DFT results

1T-ZrSe2 [P-3m1]; r2SCAN+rVV10; enthalpy of formation: -1.57 eV/atom
AlCrB [Cmcm]; r2SCAN; enthalpy of formation: -0.33 eV/atom
SrLiSb [Pnma]; r2SCAN; enthalpy of formation: -1.14 eV/atom
GaZr$_2$ [I4/mcm]; r2SCAN; enthalpy of formation: -0.53 eV/atom [measured: formation enthalpy = -160 kJ/mol (give or take 0.022, by direct synthesis calorimetry)]
Zr$_3$Sc$_5$N$_8$ [R$\bar{3}$m]; r2SCAN; enthalpy of formation: -2.13 eV/atom
NaRbS [P4/nmm]; r2SCAN+rVV10; enthalpy of formation: -1.30 eV/atom
GaPd$_2$Sc [Fm$\bar{3}$m]; r2SCAN+rVV10; enthalpy of formation: -0.89 eV/atom
Hf$_2$CSb [P6$_3$/mmc]; r2SCAN; enthalpy of formation: -0.83 eV/atom